Relaxed structures from a DFT study of Mg on Sn's site in SnO2 (P42/mnm)

They can include metastable forms and reference structures, such as a clean host or a free molecule. Learned potentials proposed many of the starting structures, and made any amorphous part.

A periodic cell (MgO48Sn23, net moment 2 μB), relaxed in DD-RSH-CAM with forces of up to 0.23 eV/Å left:
72
Lattice="9.5187 0 0 0 9.5187 0 0 0 9.6027" pbc="T T T"
Mg 0 0.002 0.015
O 1.469 1.467 -0.001
O 1.466 6.216 0.014
O 3.3 8.048 0.014
O 3.839 0.918 1.596
O 8.591 0.924 1.631
Sn 7.171 2.344 1.604
Sn 2.358 2.372 1.571
O 0.911 3.845 1.601
O 5.707 3.81 1.595
O 3.884 5.631 1.613
O 8.596 5.676 1.596
Sn 2.475 7.04 1.59
Sn 7.143 7.158 1.572
O 0.952 8.565 1.626
O 5.67 8.605 1.6
Sn 4.757 0.007 3.195
Sn 9.419 0.097 3.229
O 1.458 1.439 3.193
O 6.215 1.462 3.222
O 3.301 3.28 3.188
O 8.055 3.3 3.222
Sn 4.803 4.712 3.203
Sn 9.508 4.759 3.195
O 1.466 6.213 3.171
O 6.234 6.215 3.188
O 3.304 8.049 3.171
O 8.077 8.057 3.193
O 0.921 8.595 4.724
O 3.831 0.913 4.801
Sn 2.379 2.383 4.796
Sn 7.131 2.385 4.819
O 0.91 3.834 4.792
O 5.676 3.84 4.826
O 3.835 5.68 4.765
O 8.601 5.684 4.801
Sn 2.376 7.139 4.774
Sn 7.132 7.136 4.796
O 5.683 8.606 4.792
O 8.589 0.925 4.868
O 1.438 1.462 6.399
O 6.207 1.47 6.419
O 3.28 3.301 6.408
O 8.046 3.308 6.419
Sn 0.008 4.758 6.398
Sn 4.709 4.806 6.389
O 1.461 6.216 6.374
O 6.214 6.236 6.407
O 3.3 8.053 6.373
O 8.054 8.078 6.399
Sn 0.097 9.421 6.366
Sn 4.758 9.507 6.398
O 3.841 0.911 7.994
O 8.56 0.955 7.952
Sn 2.364 2.359 8.025
Sn 7.038 2.478 8
O 0.914 3.84 7.998
O 5.629 3.887 7.976
O 3.808 5.707 8.003
O 8.604 5.673 7.994
Sn 2.343 7.173 7.992
Sn 7.157 7.151 8.024
O 0.925 8.592 7.966
O 5.676 8.602 7.999
O 6.217 1.467 9.58
O 3.315 3.316 9.597
O 8.049 3.298 9.58
Sn 4.759 4.755 9.599
Sn 9.518 4.757 9.6
O 6.199 6.201 9.597
O 8.048 8.046 9.602
Sn 4.758 9.517 9.599

A periodic cell (MgO48Sn23, charge +1, net moment 3 μB), relaxed in DD-RSH-CAM with forces of up to 0.15 eV/Å left:
72
Lattice="9.5187 0 0 0 9.5187 0 0 0 9.6027" pbc="T T T"
Mg 0.128 0.132 -0.001
O 1.452 6.231 0.019
O 3.303 8.05 0.016
O 3.85 0.914 1.598
O 8.591 0.909 1.607
Sn 7.173 2.345 1.6
Sn 2.373 2.385 1.578
O 5.712 3.822 1.588
O 0.907 3.854 1.602
O 3.9 5.64 1.615
O 8.593 5.713 1.581
Sn 2.478 7.04 1.595
O 0.963 8.574 1.632
O 5.712 8.597 1.58
Sn 7.069 7.072 1.652
Sn 4.763 0.014 3.197
Sn 9.407 0.093 3.224
O 1.451 1.434 3.181
O 6.227 1.458 3.216
O 3.287 3.271 3.192
O 8.054 3.305 3.217
Sn 4.779 4.68 3.21
Sn 9.513 4.76 3.2
O 1.465 6.214 3.17
O 6.204 6.184 3.234
O 3.319 8.048 3.17
O 8.058 8.04 3.176
O 0.909 8.586 4.725
O 3.829 0.911 4.799
Sn 2.357 2.36 4.797
Sn 7.135 2.385 4.821
O 0.909 3.831 4.795
O 5.657 3.817 4.831
O 3.815 5.66 4.763
O 8.603 5.69 4.801
Sn 2.382 7.138 4.773
Sn 7.142 7.144 4.797
O 5.688 8.605 4.793
O 8.583 0.911 4.869
O 1.431 1.453 6.413
O 6.211 1.468 6.424
O 3.269 3.289 6.402
O 8.045 3.322 6.424
Sn 0.011 4.766 6.397
Sn 4.677 4.782 6.384
O 1.456 6.229 6.378
O 6.181 6.206 6.36
O 3.303 8.056 6.377
O 8.038 8.06 6.418
Sn 0.09 9.41 6.371
Sn 4.757 9.516 6.394
Sn 7.07 7.071 7.941
O 3.851 0.909 7.992
O 8.57 0.965 7.961
Sn 2.382 2.374 8.017
Sn 7.037 2.481 7.999
O 0.911 3.852 7.996
O 5.638 3.903 7.979
O 3.82 5.714 8.006
O 8.595 5.714 8.014
Sn 2.342 7.176 7.995
O 0.908 8.594 7.987
O 5.711 8.596 8.013
Sn 4.745 0.007 9.598
O 1.499 1.502 9.599
O 6.229 1.454 9.575
O 3.32 3.323 9.598
O 8.048 3.305 9.578
Sn 0.004 4.748 9.599
Sn 4.75 4.753 9.598
O 6.221 6.224 9.598
O 8.089 8.092 9.599
